Bi3Se4 (#166)
functional: PBE+D3(BJ)
average volume per atom: 28.2 Å³/atom
measured: volume = 29.67 Å³/atom (diffraction)

Zr2CSi (#26)
functional: r²SCAN
average volume per atom: 14.7 Å³/atom

HfCdO3 (#12)
functional: SevenNet-0 (machine-learned potential)
average volume per atom: 14.1 Å³/atom

ordered AlSb0.75As0.25 (#215)
functional: MACE-MPA-0 (machine-learned potential)
average volume per atom: 28.1 Å³/atom

AlGaBiInSb4 (#82)
functional: GGA-PBEsol
average volume per atom: 33.5 Å³/atom

Nb2Sn2S5Se3 (Cm)
functional: r²SCAN+rVV10
average volume per atom: 23.6 Å³/atom

Si2GeN4 (#74)
functional: GGA-PBE
average volume per atom: 9.0 Å³/atom

Sn4Pt3PdTi4 (#215)
functional: r²SCAN
average volume per atom: 19.8 Å³/atom

ordered In0.5Ga0.5P0.5Sb0.5 (#160)
functional: GGA-PBE
average volume per atom: 28.4 Å³/atom

In3Ga2As5 (Imm2)
functional: r²SCAN
average volume per atom: 26.1 Å³/atom

Cd2SeTe (P3m1)
functional: GGA-PBEsol
average volume per atom: 31.2 Å³/atom

ordered Ta1.5Nb0.5O5 (#6)
functional: MACE-MPA-0 (machine-learned potential)
average volume per atom: 14.3 Å³/atom